cubic NbCo2Cu (space group Fm-3m), +1.5% (001) biaxial strain by PET-OMAD-S (machine-learned potential) -> volume 12.1 Å³ per atom
Be4ZrTi (space group Immm) by HSE06 -> volume 12.4 Å³ per atom
cubic hafnium(IV) nitride (space group I-43d), uniaxial strain ∥ [110]: -1.5% by PET-MAD-S 1.6 (machine-learned potential) -> volume 10.8 Å³ per atom [measured: unstrained Hf3N4 (I-43d): volume = 10.75 Å³/atom (diffraction)]
monoclinic BaSrC2O6 (space group Pm) by MACE-MPA-0 (machine-learned potential) -> volume 15.3 Å³ per atom
TaNb2Mo3 (space group Cmmm) by HSE06 -> volume 16.5 Å³ per atom
trigonal Ga2AlN2As (space group P3m1) by MACE-MPA-0 (machine-learned potential) -> volume 14.5 Å³ per atom
rhombohedral Nb5Ta2 (space group R-3m) by r²SCAN -> volume 18.0 Å³ per atom
trigonal In3Al3Sb2As4 (space group P3m1), at p = 4 GPa by r²SCAN -> volume 26.2 Å³ per atom
rhombohedral InGa2BP4 (space group R3m) by MACE-MPA-0 (machine-learned potential) -> volume 19.9 Å³ per atom
tetragonal TiMo2N (space group P4/nmm) by LDA -> volume 12.3 Å³ per atom
trigonal Cs2LaAgI6 (space group P-3m1) by PET-MAD-S 1.6 (machine-learned potential) -> volume 45.1 Å³ per atom
TaW7 (space group P4/mmm) by r²SCAN -> volume 16.1 Å³ per atom
tetragonal Nb4Co3Ir (space group I4/mmm) by MACE-MPA-0 (machine-learned potential) -> volume 14.8 Å³ per atom
cubic V6In2N (space group Fm-3m) by HSE06 -> volume 13.5 Å³ per atom
tetragonal La3LuAg4O4 (space group I4mm) by r²SCAN -> volume 20.3 Å³ per atom
orthorhombic MgCd2Zn3S6 (space group Pmm2) by r²SCAN -> volume 21.9 Å³ per atom
monoclinic TaPtSe3Te (space group Cm) by r2SCAN+D3(BJ)-ATM -> volume 23.9 Å³ per atom
orthorhombic ordered Sn0.25Si0.25Ge0.5 (space group Fmm2), +3% (010) biaxial strain by SOGGA -> volume 26.6 Å³ per atom
SnPb3F4Br4 (space group Cm), -0.8% uniaxial strain along [010] by optB88-vdW (remark: doubtful: the cells may differ in a second way, such as a distortion that only some of them made, so their differences needn't come from the stated change) -> volume 28.0 Å³ per atom
hexagonal WCoGe (space group P63mc) by HSE12s+SOC -> volume 13.4 Å³ per atom
monoclinic MgZn5SSe5 (space group Cm) by r²SCAN -> volume 22.0 Å³ per atom
tetragonal LaGe2TaO8 (space group I-4m2) by vdW-DF-cx -> volume 12.9 Å³ per atom
triclinic Mg2Au4Se5S3 (space group P1) by PBEsol -> volume 20.6 Å³ per atom
rhombohedral ordered AlP0.5Sb0.5 (space group R3m), at p = 4 GPa by PET-MAD-S 1.6+D3(BJ) (machine-learned potential) -> volume 23.1 Å³ per atom